First-principles data

Calculations on HfTe2O6 (P21/c, no. 14) with DFT (PBE) yield a volume per atom of 21.6 Å3/atom.
With r²SCAN+U, we obtain for VMn3F8 (Cmmm, no. 65) a volume per atom of 13.0 Å3/atom.
Calculations on Gd3NaN2F4 (P-3m1, no. 164) with DFT (PBE) yield a volume per atom of 14.9 Å3/atom.
Calculations on Na2U3F12 (P3) with DFT (r2SCAN) yield a volume per atom of 14.2 Å3/atom.
With DFT (r2SCAN), we obtain for LuSe2 (P4/nmm, no. 129) a volume per atom of 22.0 Å3/atom.
With r²SCAN+rVV10, we obtain for LuWN3 (Pna21) a volume per atom of 11.6 Å3/atom.
With hybrid DFT (HSE06), we obtain for Hf3GeO8 (P2/c, no. 13) a volume per atom of 11.3 Å3/atom.
With r²SCAN+rVV10, we obtain for VS (Cmcm, no. 63) a volume per atom of 15.5 Å3/atom. In the lab, VS (P63/mmc) shows a volume of 14.21 Å³/atom (diffraction).
With DFT (PBE), we obtain for Mn2Y3Li2Te8 (P-3m1, no. 164) a volume per atom of 31.1 Å3/atom.
Calculations on BiVO3 (Cc) with PBE+U yield a volume per atom of 12.8 Å3/atom.
Calculations on Zn12Cu5La2 (R-3m, no. 166) with DFT (r2SCAN) yield a volume per atom of 15.6 Å3/atom.
With DFT (r2SCAN), we obtain for ReCuO4 (P2/c, no. 13) a volume per atom of 10.9 Å3/atom.
Calculations on VS2Cl2 (C2/m) with DFT (PBE) yield a volume per atom of 25.0 Å3/atom.
With DFT (r2SCAN), we obtain for CoCrB (Pnma, no. 62) (no spin) a volume per atom of 8.8 Å3/atom.
With r²SCAN+rVV10, we obtain for CsOH·4H2O (Cm) a volume per atom of 10.3 Å3/atom.
Calculations on BaPd2As2 (P4/mmm) with DFT (r2SCAN) yield a volume per atom of 22.3 Å3/atom.